Computed values

compound & symmetry & system & functional & remark & result & measured \\
\hline
Mn₂AlB₂ MAB phase & - & (100) in-plane biaxial strain of -1.2% & optPBE-vdW & - & density of states N(E) averaged over approximately E_F ± 0.2 eV 0.525 states/eV per atom; spin polarization ratio near the Fermi energy 8.63 %; largest atomic spin magnetic moment 0.262 μB; strain-induced change in total energy 3.991 meV atom⁻¹; direction-averaged in-plane stress σ_ip (positive for tension) -5.801 GPa & unstrained Mn2AlB2 (Cmmm): ordered moment 0.71 μB (for Mn, 1.6 K, neutron powder diffraction) \\
Ca₄MgIn₃ & R3̄m & - & PBEsol & - & compression modulus 36 GPa & - \\
WSTe & P3m1 & - & r²SCAN+rVV10 & - & density 8.744 g/cm3; mean nearest-neighbor separation 2.525 angstrom; cell length a 3.340 angstrom; c 20.26 angstrom; average W-site bond length (3 nearest neighbors) 2.407 angstrom & - \\
Cd2Zn4S5Te & P3 & -3% biaxial strain in the (0001) plane & evGW0@r²SCAN & - & computed band gap 2.92 eV & - \\
BaLa₂O₄ & Cmcm & -0.75% uniaxial deformation along [100] & GW (G0W0 from r²SCAN) & - & computed minimum direct band gap 3.952 eV & - \\
In₅GaAlN₇ & R3m & - & r2SCAN & - & cell length a 3.191 angstrom; c 55.10 angstrom; density 7.883 g/cm3; mean nearest-neighbor separation 2.239 angstrom & - \\
Mg₃Pb₄S₇ & R3̄m & +2.25% shear, axes [11̄00] and [0001] & HSE06 & - & computed band gap 0.37 eV & - \\
Nb₅Ag₃ & Cmm2 & - & r²SCAN+SOC & doubtful: it includes the strain energy of another functional's geometry & ΔH_f 0.11 eV per atom & - \\
CsIrS₂ & P6₃/mmc & - & LDA & - & volume per atom 20.9 A^3/atom & - \\
Zn₂MoO₄ & C2/c & - & BEEF-vdW & - & computed minimum direct band gap 0.698 eV & - \\
CeAg₃As₂ & P3̄m1 & with the lattice vectors of CeAg₃Sb₂ & HSE06 & - & magnetic moment per atom 0.17 μ_B/atom & - \\
Ag2Pt2Ga & Immm & - & PBEsol & - & ΔH_f -0.18 eV per atom & - \\
MgMnCoPt & F4̄3m & with the lattice vectors of MgMnRhPt & r²SCAN+rVV10 & - & magnetic moment per atom 1.31 μ_B/atom & - \\
IrPd3 & Pm-3m & - & LDA & doubtful & average band velocity magnitude at E_F 3.351 10⁵ m/s & - \\
Rb5CuAs2 & R-3m & - & PBEsol & - & computed band gap 0.47 eV & - \\
MoFe2Pt & I-4m2 & - & LDA & - & minimum optical phonon frequency ω_min at the Γ point (imaginary modes negative) 144.7 cm-1 & - \\
Ba₂Ca₄TiO₈ & I4/mmm & - & PBEsol & doubtful & hole effective mass m_h* harmonically averaged over directions 0.794 m_e & - \\
As₂Se₃ & - & 2D sheet, ε_biax = +2.4% in plane & HSE06@PBE & - & computed band gap 0.96 eV & - \\
Na₂Li₂ZrS₂O₂ & C2/m & - & TASK & - & hole effective mass m_h* harmonically averaged over directions 0.689 m_e & - \\
rocksalt PuSb & - & +2.25% biaxial strain in (001), no Poisson relaxation & PBEsol+SOC & - & magnetic moment per atom 2.34 μ_B/atom & unstrained PuSb (Fm-3m): saturation moment per atom 0.34 μB (single crystal, 5 K, SQUID magnetization) \\
Cu₂TlAlSe₄ & Fmm2 & - & MACE-MPA-0 (machine-learned potential) & - & volume per atom 24.3 A^3/atom & - \\
Zn2CuGaSe4 & Amm2 & - & MACE-MPA-0 (machine-learned potential) & - & ΔH_f -0.57 eV per atom & - \\
Ce₂PdIn₈ & P4/mmm & +3% uniaxial deformation along [100] & PBEsol & - & magnetic moment per atom 0.11 μ_B/atom & - \\
OI-HfO₂ & - & - & r2SCAN & - & hole effective mass m_h* harmonically averaged over directions 2.129 m_e & - \\